MS1 gives RbO2Cl (Cmcm, #63) a volume of 21 Å³ per atom.
WC gives MoAu2 (Fd-3m, #227) a volume of 18 Å³ per atom.
DFT (PBEsol) gives SrAlGaGe2 (I-4m2, #119) a volume of 22 Å³ per atom.
As measured, MoN (P63mc) has a volume of 10.01 Å³/atom (diffraction). r2SCAN meta-GGA gives δ1-molybdenum mononitride a volume of 10 Å³ per atom.
HSE06 hybrid DFT gives LaScNi2 (Amm2, #38) a volume of 19 Å³ per atom.
MACE-MPA-0 (machine-learned potential) gives MgHg4S3Te2 (R3m) a volume of 31 Å³ per atom.
HSE06 hybrid DFT predicts that Cd2PbS2Te (P3m1) has a volume of 32 Å³ per atom.
Experimentally, FeNbF6 (R-3) has a volume of 14.85 Å³/atom (diffraction). PET-OMat-S (machine-learned potential) gives FeNbF6 (Fm-3m, #225) a volume of 17 Å³ per atom.
r²SCAN+SOC gives Cu5Sn (F-43m, #216) a volume of 13 Å³ per atom.
r2SCAN meta-GGA predicts that MgGeN2 (R-3m) (+1.5% biaxial strain in the (10-10) plane) has a volume of 10 Å³ per atom.
Experiment gives WO3 (P21/c) a volume of 13.24 Å³/atom (diffraction). MACE-MPA-0 (machine-learned potential) predicts that WO3 (P-421m) has a volume of 14 Å³ per atom.
PBEsol+D3(BJ) gives BaAlGaB2O7 (R3, #146) a volume of 15 Å³ per atom.
HISS gives Sr2MgN6C6O6 (R-3) a volume of 11 Å³ per atom.
CHGNet 0.3.0 (machine-learned potential) gives Au2CrO2 (P-3m1, #164) ((0001) in-plane biaxial strain of -1%) a volume of 14 Å³ per atom.
r2SCAN meta-GGA predicts that CaAu2GaGe (I4mm, #107) has a volume of 20 Å³ per atom.
BEEF-vdW predicts that aluminum phosphide (AlP) (P42/mnm, #136) ((100) in-plane biaxial strain of +0.5%) has a volume of 22 Å³ per atom.